Task: estimate the rev-vdW-DF2 result for Ca3PdIn3Sn2 (10-10) in P-62m, No. 189 (13.1 Å film) (remark: doubtful: it includes the strain energy of another functional's geometry).
Answer: surface energy 0.8 J/m2

Q: What does SOGGA11 give for Fe at the Rh position in Zr5Rh2Pt in Fmmm, No. 69 (1 in 8)?
A: The density of states within about 0.4 eV of the Fermi level is 1.067 states/eV per atom.

Q: What does r2SCAN give for BaAgSF (100) in P4/nmm, No. 129 (4.2 Å film)?
A: The surface energy is 0.6 J/m2.

Q: What does AM05 give for Y4N2Te3 in C2/m, No. 12?
A: The calculated band gap is 0.8 eV.

Q: What does HISS+SOC give for Ru2PtCuAl2 (100) in Cmmm, No. 65 (8.3 Å film)?
A: The work function is 4.8 eV.

Task: estimate the PBEsol result for the (010) surface of Ti3Ru in Immm (8.9 Å film).
Answer: surface energy 2.2 J/m2

Q: What does v2-sregTM give for FeSbSe (010) in P2_1/c, No. 14 (12.1 Å film)?
A: The electron affinity is 4.6 eV.

Q: What does HSE06 give for Y2Rh2Zn (010) in Immm, No. 71 (5.8 Å film)?
A: The work function is 3.3 eV.

Q: What does r2SCAN+D3(BJ)-ATM give for the neutral Se vacancy (next to 1 Hf and 2 Zr) in a sheet of Hf2ZrS4Se2 (27-atom cell) (remark: doubtful: the moment doesn't fit the electron count, so bands are partly filled on this k-mesh)?
A: The net spin moment of the cell is 1.5 μB and the largest spin moment on one atom is 0.327 μB.

Task: estimate the PBEsol+DMFT result for Zn at the Fe position in KLaFe2O6 in P4/mmm, No. 123 (1 in 8).
Answer: largest lasting moment of a d shell in the paramagnet 3.881 μB and largest instantaneous moment of a d shell 4.024 μB

Task: estimate the LDA result for a sheet of FeNiSe4 in C2/m (1 layer).
Answer: density of states within about 0.2 eV of the Fermi level 0.572 states/eV per atom, spin polarisation near the Fermi level -54.40 % and largest spin moment on one atom 1.494 μB

Experiment gives NbPtSi (Pnma) a volume of 15.00 Å³/atom (diffraction).
Task: estimate the MACE-MPA-0 (machine-learned potential) result for NbPtSi in Pnma.
Answer: volume 15 Å³/atom